Q: What does SG4 give for KNa2Au3SbAs [R3m]?
A: The calculated band gap is 0.00 eV.

Q: What does r2SCANh give for 1T-hafnium disulfide (-0.75% uniaxial strain parallel to [112̄0])?
A: The calculated band gap is 1.87 eV.
In the lab, HfS2 (P-3m1) shows a band gap of 2.06 eV (an indirect gap, at 20 K, by optical transmittance and thermoreflectance, on a single crystal).

Q: What does MVS give for SrZnAl₂O₅ [C2]?
A: The calculated band gap is 3.62 eV.

Task: estimate the GGA-PBEsol result for Sr₂PtZn [P4/mmm].
Answer: calculated band gap 0.00 eV

Task: estimate the HSE result for ScLi₂Sb [P4/mmm] (with the lattice vectors of ScAg₂Sb).
Answer: calculated band gap 0.00 eV

Task: estimate the r²SCAN result for NaLi₃Be₂Te₂S₂ [Cm].
Answer: calculated band gap 3.18 eV

Q: What does HSE give for Y4AsBiSb2 [Cmmm] (-3.6% biaxial strain in the (001) plane)?
A: The calculated band gap is 0.00 eV.

Q: What does HISS+SOC give for AgHg2GaS4 [I-42m] (-1% biaxial strain in the (001) plane)?
A: The calculated band gap is 1.74 eV.

Q: What does GGA-PBEsol give for FeCu₂Ga₄ [I4/mmm] (-2% (100) biaxial strain)?
A: The calculated band gap is 0.00 eV.

Task: estimate the HSE result for CsTlSe [C2/m].
Answer: calculated band gap 1.90 eV

Task: estimate the LDA result for Y₂SiS [R3̄m].
Answer: calculated band gap 0.00 eV

Q: What does optB88-vdW give for SrAg₂GeP [I4mm]?
A: The calculated band gap is 0.00 eV.

Q: What does HSE give for KNaHgTe₂ [I4̄m2] (remark: doubtful: two programs disagree under PBEsol)?
A: The calculated band gap is 0.90 eV.

Task: estimate the GW (G₀W₀@HSE06) result for Te₂As₂S [R3̄m].
Answer: calculated band gap 0.91 eV

Task: estimate the HSE result for TiCr2 [Fd-3m] (+1% uniaxial strain along [111], other dimensions held).
Answer: calculated band gap 0.00 eV

Q: What does HSEsol give for α-ThSi2-type LaGe2 [I41/amd] (+1.5% uniaxial strain along [001])?
A: The calculated band gap is 0.00 eV.
Measurements on unstrained LaGe2 (ThSi2 type (tI12), I41/amd) find a band gap of 0 eV (a metal, no gap).

Q: What does HISS give for RuNiCu [P4mm] (with the lattice vectors of CoNiCu)?
A: The calculated band gap is 0.00 eV.

Task: estimate the HSE12s result for Hf₃VN₄ [P6̄m2] (with the lattice vectors of Hf₃NbN₄).
Answer: calculated band gap 0.00 eV

Task: estimate the optPBE-vdW result for MgIr₃ [Imm2].
Answer: calculated band gap 0.00 eV

Q: What does TASK give for LaPtSbO₆ [P312]?
A: The calculated band gap is 3.02 eV.

Q: What does DD-RSH-CAM give for Mg₂SiGeSb₄ [I4̄]?
A: The calculated band gap is 1.04 eV.

Q: What does HSE give for Ga2Al2BAs5 [R3m]?
A: The calculated band gap is 0.78 eV.

Task: estimate the RS-DDH result for BaLa₂SnO₆ [R3].
Answer: calculated band gap 5.48 eV

Q: What does HSE give for HfIr₂Ga [I4/mmm] (under biaxial strain of -2.4% in the (001) plane, other dimensions fixed)?
A: The calculated band gap is 0.00 eV.

Q: What does HSE give for gallium phosphate [I4̄]?
A: The calculated band gap is 6.86 eV.
When GaPO4 (P3121) is measured, the band gap is 7.1 eV.

Q: What does TPSS give for Au₄SnSb [P4mm]?
A: The calculated band gap is 0.00 eV.

Task: estimate the HSE result for MgYPdRh [F4̄3m].
Answer: calculated band gap 0.00 eV

Task: estimate the LDA result for B2Al4Sb5As [P3m1].
Answer: calculated band gap 0.00 eV

Q: What does DD-PBE0 give for SiNH₆F [R3m]?
A: The calculated band gap is 9.10 eV.

Q: What does DD-r2SCANH+SOC give for BaSrSn₂N₄ [I4̄]?
A: The calculated band gap is 2.68 eV.

Q: What does PBEsol+SOC give for RuRhAl [Cmcm] (with the lattice vectors of RuCoAl)?
A: The calculated band gap is 0.00 eV.

Task: estimate the DD-r2SCANH result for Sr₂Ca₂Mg₂P₂BiSb [Cm].
Answer: calculated band gap 1.65 eV